Simulation summary

Calculations on ZnSe (ε_[110] = -0.5%, uniaxial) with MGGAC yield a theoretical smallest direct gap of 2.700 eV. Experimentally, unstrained ZnSe (F-43m) has a band gap of 2.58 eV (298 K, direct).
With GW (G0W0@r2SCAN), we obtain for CsLiI2 (P4/nmm) a theoretical smallest direct gap of 6.123 eV.
Calculations on BeZnSTe (R3m) with hybrid DFT (HSE06) yield a theoretical smallest direct gap of 1.777 eV.
With hybrid DFT (HSE06), we obtain for CdHg2Zn2Te5 (I-4m2) a theoretical smallest direct gap of 0.962 eV.
With RS-DDH, we obtain for Ba6ZrSe5S3 (Fmm2) a theoretical smallest direct gap of 3.368 eV.
With PBEsol+U, we obtain for HfTiO4 (P21/m) a theoretical smallest direct gap of 4.127 eV.
Calculations on AlN (R3m) with mTASK yield a theoretical smallest direct gap of 6.068 eV. In the lab, AlN (F-43m) shows a smallest direct gap of 5.93 eV (film, spectroscopic ellipsometry).
With HSE06+D3(BJ), we obtain for Bi3AsS6 (R3m) a theoretical smallest direct gap of 0.903 eV.
Calculations on Rb2LiIrCl6 (I4/m) with HSE12s (remark: doubtful) yield a theoretical smallest direct gap of 3.332 eV.
Calculations on Cd2MgSTe2 (I-4m2) with MGGAC yield a theoretical smallest direct gap of 2.248 eV.
With DFT (r2SCAN), we obtain for Cs2HfCl4Br2 (C2/m) (under biaxial strain of +3% in the (100) plane) a theoretical smallest direct gap of 4.194 eV.
With hybrid DFT (HSE06), we obtain for BaAl2O4 (P6322) (ε_[0001] = +1.5%, uniaxial) a theoretical smallest direct gap of 5.767 eV, an energy relative to the unstrained cell of 1.975 meV/atom and a uniaxial stress, positive in tension of 3.046 GPa. When unstrained BaAl2O4 (P63) is measured, the band gap is 5.8 eV (approximate).